| Compound | Space group | Case | Functional | Remark | Cell volume per atom [Å3/atom] | experiment |
|---|---|---|---|---|---|---|
| Ti5NbN6 | C2/m | under biaxial strain of +1.5% in the (001) plane | CHGNet 0.3.0 (machine-learned potential) | - | 10.0 | - |
| ZrWMo | Imma | under biaxial strain of +0.5% in the (001) plane | MACE-MPA-0 (machine-learned potential) | - | 18.6 | - |
| KLiTa2O6 | R32 | - | SevenNet-l3i5 (machine-learned potential) | - | 12.4 | - |
| InAs (indium arsenide) | - | under biaxial strain of -1.5% in the (001) plane | PBEsol+D3 | - | 27.7 | unstrained InAs (F-43m): volume 27.79 Å³/atom (diffraction) |
| Bi5Sb3 | R3m | -1.6% uniaxial strain along [11-20] | PET-OMAD-S (machine-learned potential) | - | 32.6 | - |
| BaSrTi2O6 (BST50) | P4/mmm | P4/mmm-ordered, unlike-pair fraction 67% | rigid-ion Morse (force field) | - | 12.4 | - |
| GaVO4 (gallium vanadate) | Cmmm | - | PBE | - | 10.2 | - |
| Pb5S4Se | C2/m | -1.5% biaxial strain in the (001) plane | PBE | - | 27.0 | - |
| sphalerite (zinc sulphide) | - | under biaxial strain of +2.4% in the (001) plane | PBE | - | 20.7 | unstrained ZnS (F-43m): volume 19.84 Å³/atom (diffraction) |
| SrTiO3 | Imma | -1.6% biaxial strain in the (001) plane | LDA | - | 11.3 | unstrained SrTiO3 (Pm-3m): volume 11.85 Å³/atom (diffraction) |
| SrZn2N2 | P-3m1 | - | PBEsol | - | 13.3 | - |
| TaNbO5 | Pmn2_1 | uniaxial [010] strain of -0.5% | MACE-MPA-0 (machine-learned potential) | - | 14.4 | - |
| NiNbS4 | P-6m2 | +2.4% biaxial strain in the (0001) plane | r2SCAN+rVV10 | - | 19.1 | - |
| ZrMoS4 | P-6m2 | under biaxial strain of -0.8% in the (0001) plane | GFN1-xTB (tight binding) | doubtful: it relaxed to a cell whose proportions differ from the given one's by over 8% | 19.2 | - |
| FePt2Ni | P4/mmm | uniaxial [001] strain of -2.4% | PBE | - | 13.6 | - |
| Bi4AsO4I | C2/m | +1.5% uniaxial strain along [100] | PBEsol+D3(BJ) | - | 19.4 | - |
| GaB3N3P | P3m1 | - | PBE+D3(BJ) | - | 13.0 | - |
| MgIn | P4/mmm | -2% biaxial strain in the (110) plane | PET-OMat-S (machine-learned potential) | doubtful: it relaxed to a cell whose proportions differ from the given one's by over 8% | 23.0 | unstrained MgIn (P4/mmm): volume 23.03 Å³/atom (diffraction) |
| Ta3Sb2 | R-3m | - | PBEsol | - | 21.1 | - |
| HfZrTiN3 | P3m1 | - | PBEsol | - | 10.9 | - |
| NiAs-type molybdenum mononitride | P6_3/mmc | P = 7.5 GPa | PBE | - | 9.9 | MoN (P63mc) at ambient pressure: volume 10.01 Å³/atom (diffraction) |
| zinc blende gallium bismuthide | F-43m | under biaxial strain of -1% in the (110) plane | PET-MAD-S 1.6 (machine-learned potential) | - | 31.7 | - |
| Ag3Cu3Sn2 | Pm | under biaxial strain of +0.75% in the (001) plane | PET-OMAD-S (machine-learned potential) | - | 16.1 | - |
| monoclinic H2CdO2 | - | uniaxial [100] strain of +1% | PBEsol | - | 9.8 | unstrained H2CdO2 (Cm): volume 9.85 Å³/atom (diffraction) |